Computed values

compound, space group, system, method, volume per atom [A^3/atom], experiment
tetragonal Hf2VAu intermetallic, P4/nmm, -, r2SCAN meta-GGA, 18.6, -
orthorhombic bismuth gallium zirconium oxide BiGaZrO5, Pbam, -, r2SCAN+rVV10, 12.8, -
monoclinic As1 Ba1 N1 Sn2, Pc, -, r2SCAN meta-GGA, 29.0, -
LiBi2AsTe2, P-3m1, -, r2SCAN+rVV10, 28.1, -
ThHf2Fe9, R-3m, -, r2SCAN meta-GGA, 14.8, -
Mg3RuO5, Cmme, -, r2SCAN meta-GGA, 10.5, -
tetragonal barium zirconium tungsten nitride BaZrWN4, I-4, -, r2SCAN meta-GGA, 20.9, -
monoclinic tantalum selenide Ta2Se5, P21/m, non-spin-polarized, r2SCAN+rVV10, 22.9, -
K2SiB6As, R-3m, -, r2SCAN meta-GGA, 16.2, -
monoclinic cobalt tantalum oxide CoTa2O7, C2/m, -, r2SCAN+U+rVV10, 12.5, -
triclinic Ge2 Ni1 O5, P-1, -, HSE06 hybrid DFT, 10.1, -
orthorhombic sodium lanthanum technetium oxide NaLaTc2O6, Pmn21, -, HSE06 hybrid DFT, 11.8, -
alpha-quartz SiO2, P3221, -, r2SCAN meta-GGA, 12.6, volume 12.55 Å³/atom (diffraction)
MoMn4Ru3, P-6m2, -, r2SCAN meta-GGA, 13.9, -
rhombohedral copper gold titanium selenide CuAu2TiSe4, R-3m, -, r2SCAN+rVV10, 20.4, -
orthorhombic NdHfAl2 intermetallic, Cmcm, -, r2SCAN meta-GGA, 23.1, -
hexagonal zinc vanadium oxide Zn2V3O8, P63mc, -, HSE06 hybrid DFT, 10.6, -
tetragonal manganese iridium oxide Mn2IrO6, P-421m, -, r2SCAN+U, 9.8, -
hexagonal barium tin oxide Ba2SnO3, P63, -, r2SCAN meta-GGA, 21.0, -
Pt2ZrSe4, P-3m1, -, r2SCAN+rVV10, 22.1, -
orthorhombic Ga2 O5 Si1, Pnma, -, r2SCAN+rVV10, 11.2, -
NbPTe3Se, P1, -, r2SCAN+rVV10, 28.6, -
GeSb2Se6, P-31m, -, r2SCAN+rVV10, 26.2, -
tetragonal magnesium cobalt sulfide MgCoS2, I-42d, -, r2SCAN+rVV10, 20.2, -